When TiCu₂Al in P4/mmm, no. 123 is calculated with RPBE (remark: without LO-TO splitting), the highest Γ-point phonon frequency is 312 cm-1.
When MnFe2Co2 in Imm2 is calculated with PBEsol (remark: doubtful), the a-axis lattice constant is 2.433 Å, the cell parameter along the b axis is 3.453 Å, the unit cell dimension c is 12.23 Å, the theoretical density is 9.195 g/cm3, the average nearest-neighbour interatomic distance is 2.427 Å and the shortest Co–neighbor distance in the first coordination shell is 2.418 Å.
When MgSnO₂ in Pmm2, no. 25 (Pmm2 order with 75% unlike pairs) is calculated with r2SCAN+D3(BJ), the energy relative to the ordered Imma structure is 14.24 meV per atom.
When cubic WO₃ is calculated with PET-MAD-S 1.6 (machine-learned potential), the G_Hill is 118.3 GPa, the E_VRH is 301.2 GPa, the elastic constant C11 is 577.8 GPa, the elastic constant C12 is 43.05 GPa, the elastic constant C44 is 63.60 GPa and the VRH Poisson's ratio is 0.273.
When Ti₂MoCN₂ in Imm2, no. 44 (on the lattice of Ti2HfCN2) is calculated with r²SCAN, the DOS within ~0.2 eV of E_F is 0.415 states/eV per atom.
When Al₂PAs in R3m, no. 160 (-1% biaxial strain in the (0001) plane) is calculated with GFN1-xTB (tight binding), the energy relative to the unstrained structure is 2.025 meV per atom and the average in-plane normal stress (+ tensile, − compressive) is -1.542 GPa.
When Ga₃AlAs₄ in P3m1, no. 156 (+0.75% uniaxial strain along [0001]) is calculated with GFN1-xTB (tight binding), the energy relative to the unstrained structure is 0.437 meV per atom and the uniaxial normal stress (compression negative) is 0.785 GPa.
When K₂S₃ in Cmc2₁, no. 36 is calculated with SevenNet-l3i5+D3(BJ) (machine-learned potential), the mean atomic volume is 26.2 A^3/atom. Measurements on it find a volume of 27.08 Å³/atom (diffraction).
We ran HSE06@PBE on a sheet of BiSb₃Se₃Te₃ (+3% uniaxial strain in its plane, at right angles to a shortest lattice vector, other dimensions held) and found that its theoretical lowest direct bandgap is 1.343 eV.
When Eu₄PdIn₁₂ in Im3̄m, no. 229 is calculated with PBE+U, the maximum site-projected spin moment is 6.740 μ_B.
When YGa₂AlN₄ in Pm, no. 6 (+0.8% uniaxial strain along [100]) is calculated with HSE06@PBE, the theoretical lowest direct bandgap is 3.098 eV.
We ran PBE+U on K2CoTe2O6 in C2/m and found that its a-axis lattice constant is 10.22 Å, its cell parameter along the b axis is 5.834 Å, its unit cell dimension c is 7.193 Å and its conventional unit cell angle β is 117.4 degrees.
When BaPbTi₂O₆ in Fm3̄m, no. 225 is calculated with MACE-MPA-0 (machine-learned potential), the mean atomic volume is 12.8 A^3/atom.
We ran r2SCAN+rVV10 on Pd3Au3Sn2 in Pmm2 and found that its DOS within ~0.2 eV of E_F is 0.366 states/eV per atom.
When Zn2AsBr in R3m is calculated with LDA, the wavenumber of the lowest-lying optical phonon at the Brillouin zone centre (negative if imaginary) is 44.66 cm-1.
We ran PBE on In₄PAsSb₂ in Pm, no. 6 and found that its In-site bond length averaged over the 4 nearest neighbours is 2.754 Å.
When KLiPdBr4 in Pmmm is calculated with PBE (remark: without LO-TO splitting), the highest Γ-point phonon frequency is 251 cm-1.
When PbGe₉ in C2, no. 5 is calculated with PBEsol, the formation enthalpy is 0.18 eV atom⁻¹.
We ran PBEsol on wurtzite SiGe in P63mc and found that its energy difference ΔE with respect to the Cm phase is 5.74 meV per atom.
We ran HSE06 on Sc₂InGaO₆ in Cm, no. 8 (+1.5% uniaxial strain along [010]) and found that its theoretical lowest direct bandgap is 4.600 eV.
We ran PBE on Fe₃CoNi₂ in Pmmm, no. 47 (at 7.5 GPa) and found that its net spin moment is 1.73 Bohr magnetons per atom.
We ran MACE-MPA-0 (machine-learned potential) on Zr₃WRu₂Si₃ in Amm2, no. 38 and found that its mean atomic volume is 16.3 A^3/atom.
When SrPbTi₂O₆ in Imm2, no. 44 is calculated with MACE-MPA-0 (machine-learned potential), the formation enthalpy is -2.88 eV atom⁻¹.
When SnSiO4 in Cmmm (+2.25% shear strain between [001] and [010]) is calculated with LDA, the static dielectric constant κ is 12.6.